Computed values

PBEsol run on NiAl in Pmmn finished: near-Fermi-level density of states (DOS, window half-width ≈ 0.2 eV) = 0.581 states/eV per atom, mean Fermi speed = 4.431 10⁵ m/s, isotropic shear modulus μ (Hill approximation) = 56.38 GPa, Young's modulus E in the Hill approximation = 150.8 GPa, Hill-averaged Poisson ratio = 0.337, polycrystalline longitudinal elastic wave velocity vl = 6.272 km/s; vs expt.: NiAl (Pm-3m): shear modulus 71.5 GPa (polycrystal, 295 K); NiAl (Pm-3m): Young's modulus 183.1 GPa (ultrasonic pulse-echo), Poisson's ratio 0.313 (298 K)
LDA run on SnPbZnMgSe4 in P2/m, on the lattice of MgZnPbSnS4 finished: near-Fermi-level density of states (DOS, window half-width ≈ 0.2 eV) = 0.073 states/eV per atom
LDA run on Co2TaP2 in P-3m1 finished: near-Fermi-level density of states (DOS, window half-width ≈ 0.2 eV) = 0.540 states/eV per atom
LDA run on Sn2Cd2S3Te in Amm2 finished: near-Fermi-level density of states (DOS, window half-width ≈ 0.2 eV) = 0.241 states/eV per atom
r2SCAN+rVV10 run on Ni2Pt2V in C2/m finished: near-Fermi-level density of states (DOS, window half-width ≈ 0.2 eV) = 1.283 states/eV per atom
BLYP run on MnNi2Ga in P4/mmm finished: near-Fermi-level density of states (DOS, window half-width ≈ 0.2 eV) = 0.603 states/eV per atom, mean Fermi speed = 3.201 10⁵ m/s, near-EF spin polarization = -49.95 %, largest on-site spin moment = 3.353 μ_B; vs expt.: MnNi2Ga (Fm-3m): ordered moment 2.27 μB (for Mn, 230 K, Mn on Mn site)
HSE06 run on WTaSe2Te2 in P3m1 finished: near-Fermi-level density of states (DOS, window half-width ≈ 0.2 eV) = 0.391 states/eV per atom
r2SCAN run on LaHf2Ga2 in I4/mmm finished: near-Fermi-level density of states (DOS, window half-width ≈ 0.2 eV) = 1.098 states/eV per atom
r2SCAN-L run on AlTiC2 in P4/mmm, on the lattice of HfAlC2 finished: near-Fermi-level density of states (DOS, window half-width ≈ 0.2 eV) = 0.588 states/eV per atom, mean Fermi speed = 4.056 10⁵ m/s
LDA run on CoIrV in P6_3/mmc finished: near-Fermi-level density of states (DOS, window half-width ≈ 0.2 eV) = 0.706 states/eV per atom
r2SCAN run on AuIrMoV in Pmmm finished: near-Fermi-level density of states (DOS, window half-width ≈ 0.2 eV) = 0.649 states/eV per atom, mean Fermi speed = 4.104 10⁵ m/s, direction-averaged Drude plasma frequency = 5.265 eV, mean ρ0 × λ over crystal directions = 10.09 10⁻¹⁶ Ω m²
r2SCAN run on vanadium(II) sulfide (VS) in Cm, on the lattice of NbS finished: near-Fermi-level density of states (DOS, window half-width ≈ 0.2 eV) = 0.648 states/eV per atom, mean Fermi speed = 1.437 10⁵ m/s, near-EF spin polarization = 51.45 %, largest on-site spin moment = 1.787 μ_B